{"compound": "HfAg3F7", "space_group": "Cm", "method": "DFT-PBEsol", "energy of formation [eV per atom]": -2.2}
{"compound": "C4H7BrINS2", "space_group": "Cc", "method": "r²SCAN+D3(BJ)", "remark": "without LO-TO splitting", "top optical phonon [cm⁻¹]": 3169}
{"compound": "AgNa5As2", "space_group": "R-3m", "method": "DFT-HSE06", "energy of formation [eV per atom]": -0.4}
{"compound": "CuPdLa2O6", "space_group": "R-3", "system": "(0001) biaxial strain, ε = +1%", "method": "MACE-MPA-0 (machine-learned potential)", "energy relative to the unstrained cell [meV/atom]": 1.881, "mean in-plane stress, positive in tension [GPa]": 2.393}
{"compound": "GeH4", "space_group": "P212121", "method": "G0W0+BSE", "median energy of the optical transitions [eV]": 9.277}
{"compound": "Fe2CaC2", "space_group": "I4/mmm", "system": "pressure: 2 GPa", "method": "SCAN", "density of states within about 0.2 eV of the Fermi level [states/eV per atom]": 0.498}
{"compound": "MgCuAgSiS4", "space_group": "I-4", "method": "WC", "calculated smallest direct gap [eV]": 1.369}
{"compound": "Fe2RuCrP4", "space_group": "Pm", "method": "TM", "remark": "doubtful: it includes the strain energy of another functional's geometry", "energy of formation [eV per atom]": -0.6}
{"compound": "ScInGe2O7", "space_group": "C2/m", "method": "DFT-HSE06", "calculated smallest direct gap [eV]": 4.782, "median energy of the optical transitions [eV]": 10.72}
{"compound": "Al6CuNiPt2", "space_group": "Amm2", "method": "PET-OMat-S (machine-learned potential)", "lowest optical phonon at the zone centre (negative if imaginary) [cm⁻¹]": -87.83}
{"compound": "Sb3Ga3N5As", "space_group": "P3m1", "system": "pressure: 1 GPa", "method": "HSE06+D3(BJ)", "calculated band gap [eV]": 0.0}
{"compound": "Fe5Co6Ga", "space_group": "Cmmm", "method": "HSEsol", "density of states within about 0.4 eV of the Fermi level [states/eV per atom]": 0.145, "spin polarisation near the Fermi level [%]": 69.44, "largest spin moment on one atom [μB]": 3.240}
{"compound": "NiPtIr2", "space_group": "P4/mmm", "method": "RPA@r²SCAN", "energy of formation [eV per atom]": 0.1}
{"compound": "ScAgTeS", "space_group": "I2_12_12_1", "method": "PET-OMat-S+D3(BJ) (machine-learned potential)", "volume [Å³ per atom]": 28}
{"compound": "Ag3GeS4", "space_group": "Pmn21", "system": "-2% uniaxial strain along [001]", "method": "DFT-r2SCAN", "density of states within about 0.4 eV of the Fermi level [states/eV per atom]": 0.610, "energy relative to the unstrained cell [meV/atom]": 1.652, "uniaxial stress, positive in tension [GPa]": -1.165}
{"compound": "Pt6CdAl", "space_group": "P4/mmm", "method": "HSEsol", "density of states within about 0.2 eV of the Fermi level [states/eV per atom]": 0.547}
{"compound": "AlPdGd", "space_group": "P-62m", "method": "DFT-PBEsol", "lattice constant a [Å]": 7.134, "lattice constant c [Å]": 4.016, "density [g/cm³]": 8.180, "mean distance to the nearest neighbour [Å]": 2.765, "observed": "a = 7.2, c = 4.027 Å (295 K, XRD)"}
{"compound": "ZnSb2Te", "space_group": "R3m", "method": "PET-OMAD-S+D3(BJ) (machine-learned potential)", "bulk modulus [GPa]": 43}
{"compound": "Fe5Si", "space_group": "C2/m", "system": "spins ferromagnetic", "method": "r²SCAN+SOC", "net moment [μB per atom]": 2.1}
{"compound": "PtLi7", "space_group": "Fm-3m", "system": "+1% biaxial strain in the (001) plane", "method": "DFT (LDA)", "remark": "doubtful: the k-mesh, or the interpolation on it, may be too coarse", "density of states within about 0.2 eV of the Fermi level [states/eV per atom]": 0.344}
{"compound": "V3Ge", "space_group": "Cmcm", "method": "DFT-r2SCAN", "bulk modulus [GPa]": 193, "observed": "V3Ge (A15, Pm-3n): bulk modulus 176.7 GPa (4 K, adiabatic)"}
{"compound": "C6H2B2Cl2Se4", "space_group": "P-1", "system": "(001) biaxial strain, ε = -3%", "method": "PET-OMAD-S+D3(BJ) (machine-learned potential)", "volume [Å³ per atom]": 17}
{"compound": "DyRu2BP", "space_group": "Cmcm", "method": "MACE-MPA-0 (machine-learned potential)", "volume [Å³ per atom]": 15}
{"compound": "PbCa2CuSi2O8", "space_group": "P-3m1", "method": "MACE-MPA-0 (machine-learned potential)", "energy of formation [eV per atom]": -2.4}
{"compound": "Ba2CdSe2F2", "space_group": "P-4m2", "method": "HSE12", "calculated smallest direct gap [eV]": 3.217}
{"compound": "C14H10N4O4", "space_group": "P-1", "method": "HSE06+D3(BJ)", "calculated band gap [eV]": 4.3}
{"compound": "GaAuNa2F6", "space_group": "C2/m", "system": "(100) biaxial strain, ε = +1%", "method": "DFT-r2SCAN", "calculated band gap [eV]": 3.3}
{"compound": "Ce2O2Cl5", "space_group": "Cmmm", "method": "DFT-r2SCAN", "lowest optical phonon at the zone centre (negative if imaginary) [cm⁻¹]": 43.57}
{"compound": "SrCaCuN", "space_group": "Cmcm", "method": "DFT-PBEsol", "volume [Å³ per atom]": 21}
{"compound": "Ba2WCuO6", "space_group": "I4/mmm", "system": "+2% biaxial strain in the (001) plane", "method": "DFT-r2SCAN", "lattice constant a [Å]": 5.667, "lattice constant c [Å]": 8.524, "density [g/cm³]": 7.498, "mean distance to the nearest neighbour [Å]": 2.129, "shortest distance from Cu to its first shell of neighbours [Å]": 2.054, "longest distance from Cu to its first shell of neighbours [Å]": 2.054}
{"compound": "Al2BaO4", "space_group": "P6_322", "system": "biaxially strained by +2.4% in the (0001) plane, cell otherwise fixed", "method": "optPBE-vdW", "energy relative to the unstrained cell [meV/atom]": 9.888, "mean in-plane stress, positive in tension [GPa]": 4.384}
{"compound": "Ni5PtSi6", "space_group": "Pmm2", "method": "DFT-HSE06", "energy of formation [eV per atom]": -0.5}